Si (111) surface, slab thickness 15.8 Å, H-passivated; AM05; VBM depth below vacuum: 4.63 eV
ScInSe₃ (P3m1), 2D slab, 1 ML; PBE+D3(BJ) (remark: doubtful); VBM depth below vacuum: 4.71 eV
Sn₂GeS₂Se₄, 2D slab; HSE06 (remark: doubtful); VBM depth below vacuum: 6.23 eV
TaVO5 (P21/m), (010) surface, 9.3 Å film; HSE06; VBM depth below vacuum: 7.39 eV
In₂SeS (P3̄m1), 2D slab, 2-layer stack; PBE+D3(BJ); VBM depth below vacuum: 5.78 eV
CaSO4 (F-43m), (110) surface, 6.0 Å film; PBE; VBM depth below vacuum: 7.40 eV
BN (P-6m2), sheet, 4 layers; LDA (remark: doubtful); VBM depth below vacuum: 6.14 eV
InGaSe2 (P3m1), sheet, 1 layer; LDA (remark: doubtful); VBM depth below vacuum: 6.22 eV
orthorhombic GeS (Pnma), sheet, 2 layers; HSE06@PBE; VBM depth below vacuum: 5.23 eV; vs expt.: GeS (orthorhombic layered, Pnma): ionisation energy 5.74 eV (XPS)
wurtzite AlSb (P63mc), (10-10) surface, 7.5 Å film; SCAN; VBM depth below vacuum: 5.09 eV; vs expt.: AlSb (phase not stated): ionisation energy 5.22 eV (photothreshold)
KLaTi2O6 (I-42m), (100) surface, 10.9 Å film; PBEsol; VBM depth below vacuum: 6.21 eV
In₃NP₂ (112̄0) surface (P3m1), 3.9 Å slab; PBEsol; VBM depth below vacuum: 5.50 eV
InSbTe₃ (R3m), 2D slab, 1 ML; LDA (remark: doubtful); VBM depth below vacuum: 5.26 eV
In₂Ga₂AlAs₅ (010) surface (Cm), 8.2 Å slab; SCAN; VBM depth below vacuum: 5.24 eV
beta-HgS (F-43m), (110) surface, 16.6 Å film; PBE; VBM depth below vacuum: 5.49 eV; vs expt.: HgS (phase not stated): ionisation energy 5.9 eV (photoelectric threshold)
CdCl2-type NiCl2 (R-3m), sheet, 3 layers; PBE+D3(BJ); VBM depth below vacuum: 6.54 eV
InGaS₂ (R3m), 2D slab, 2-layer stack; LDA (remark: doubtful); VBM depth below vacuum: 6.40 eV
GaP (110) surface, 17.5 Å slab; revPBE; VBM depth below vacuum: 5.28 eV; vs expt.: ionisation energy 6.01 eV ((110) face)
Sc₂O₃ (112̄0) surface (R3m), 10.2 Å slab; PBE; VBM depth below vacuum: 5.25 eV
In₂S₃ (112̄0) surface (R3̄), 6.5 Å slab; PBE+D3; VBM depth below vacuum: 6.07 eV
AgCl, (110) film, about 10 Å thick, with Cu for the outermost Ag; PBEsol; VBM depth below vacuum: 5.89 eV
In₃Al₂P₅ (112̄0) surface (R3m), 8.2 Å slab; AM05; VBM depth below vacuum: 5.34 eV
Cd₂SbPS₆, neutral S vacancy (VS) (3-fold site) in a sheet, calculated in a cell of 30 atoms; PBE (remark: doubtful); VBM depth below vacuum: 6.05 eV
wurtzite InSb (112̄0) surface, 4.7 Å slab; PW91; VBM depth below vacuum: 4.88 eV; vs expt.: InSb (F-43m): ionisation energy 4.8 eV (photoemission threshold)
ScInN₂ (110) surface (P4/mmm), 6.9 Å slab; r2SCAN+SOC; VBM depth below vacuum: 3.91 eV
ZnHfO₃ (112̄0) surface (R3c), 10.6 Å slab; PBEsol; VBM depth below vacuum: 6.77 eV
rhombohedral Bi2Se3 (R-3m), sheet, 3 layers; optB88-vdW; VBM depth below vacuum: 5.74 eV
W₂MoS₃Se₃ (Cm), 2D slab, 2-layer stack; r2SCAN+rVV10 (remark: doubtful); VBM depth below vacuum: 5.03 eV
Sc2GaAlN4 (P4/mmm), (110) surface, 4.3 Å film; SCAN; VBM depth below vacuum: 3.81 eV
NaAgH2F4 (C2/m), (010) surface, 3.5 Å film; HSEsol; VBM depth below vacuum: 7.48 eV
InN (110) surface (F4̄3m), 7.1 Å slab; PBEsol; VBM depth below vacuum: 5.32 eV
SnPtS₄ (P2/m), 2D slab, 2-layer stack; LDA; VBM depth below vacuum: 6.33 eV